DFT results

CuAlPt2F12 (space group P-1, #2) / r2SCAN (remark: doubtful) / directionally averaged hole effective mass (harmonic mean): 2.989 m₀
Zr2Nb4C3 (space group P-3m1, #164) / PET-OMat-S (machine-learned potential) / bulk modulus: 179 GPa
Ta3SbO10 (space group P4mm, #99) / PBEsol / length of lattice vector a: 5.269 Å / unit-cell edge length c: 9.410 Å / calculated density: 5.242 g/cc / average distance from each atom to its closest neighbor: 1.902 Å
InGa3Al2P2As4 (space group P1, #1), +2% strain along [100], no Poisson relaxation / PBEsol / directionally averaged hole effective mass (harmonic mean): 0.155 m₀ / energy difference ΔE with respect to the unstrained lattice: 3.691 meV per atom / uniaxial tensile stress (negative in compression): 2.573 GPa
HgGeF6 (space group P4/mmm) / SevenNet-l3i5 (machine-learned potential) (remark: doubtful: it includes the strain energy of another functional's geometry) / E_f: -1.84 eV/atom
Eu2NiSi12 (space group P4/nbm, #125) / PBE+U / cell volume per atom: 17.5 Å³ per atom
NbMoO5 (space group Amm2, #38), under 4 GPa pressure / HSEsol / maximum spin magnetic moment on a single atom: 0.371 μB
Ti4Si3Ge (space group P2/m), +2% biaxial strain in the (100) plane / r2SCAN / cell volume per atom: 15.1 Å³ per atom
Cu2SnO4 (space group Fd-3m, #227) / PBE / cell volume per atom: 11.8 Å³ per atom
SrSnBr4 (space group P4/nmm, #129), under 1 GPa pressure / PBE0@PBE / calculated E_g^dir: 4.403 eV
As2Pb2O7 (space group Fd-3m) / AM05 (remark: doubtful: it includes the strain energy of another functional's geometry) / E_f: -0.97 eV/atom
AgCu2Ge (space group Pm, #6), -4.5% strain along [010], no Poisson relaxation / RPBE / density of states N(E) averaged over approximately E_F ± 0.2 eV: 0.256 states/eV per atom
WMn (space group R-3m, #166) / PET-OMat-S (machine-learned potential) (remark: not the ground state) / energy difference ΔE with respect to the Cmm2 phase: 220.1 meV per atom
bct Si (space group I4/mmm) / SevenNet-0 (machine-learned potential) / min. optical phonon freq. at Γ (imag. as negative): 186.3 cm⁻¹
Sc2InAlN4 (space group P3m1, #156) / LDA / cell volume per atom: 13.2 Å³ per atom
CrZrCN (space group R3m), -0.5% biaxial strain in the (0001) plane / PBE (remark: not the ground state) / density of states N(E) averaged over approximately E_F ± 0.2 eV: 0.549 states/eV per atom / mean Fermi velocity ⟨v_F⟩: 3.122 10⁵ m/s / spin polarization near E_F: 51.39 % / maximum spin magnetic moment on a single atom: 2.104 μB
CuPt7 (space group Fm-3m) / PBEsol / cell volume per atom: 14.6 Å³ per atom [experiment: volume 14.77 Å³/atom (diffraction)]
GaAl2B3As6 (space group P3m1, #156) / PBEsol / min. optical phonon freq. at Γ (imag. as negative): 42.74 cm⁻¹
barium calcium tungsten oxide (space group I4/m, #87), +2.4% equibiaxial strain in (110), other strain components zero / PBE (remark: doubtful) / electron band mass: 0.89 m₀
TiTaC2 (space group Pmmn, #59), under +1.5% shear between [001] and [100] / r2SCAN / density of states N(E) averaged over approximately E_F ± 0.2 eV: 0.285 states/eV per atom / energy difference ΔE with respect to the unstrained lattice: 1.899 meV per atom / shear stress σ_s: 3.764 GPa
In3GaTe2S2 (space group P3m1, #156), (0001) biaxial strain, ε = +1.5% / PBE+D3(BJ) (remark: doubtful: the gap is so narrow that the bands may be inverted) / electron band mass: 0.10 m₀
AlB7N8 (space group Cm), at 2 GPa / PBE+D3(BJ) / electron band mass: 1.96 m₀
Hf3ZrO8 (space group P-4m2, #115), (110) biaxial strain, ε = +0.8% / PET-OMat-S (machine-learned potential) / cell volume per atom: 11.5 Å³ per atom
GaSc3O6 (space group R3, #146) / LDA / calculated E_g^dir: 4.271 eV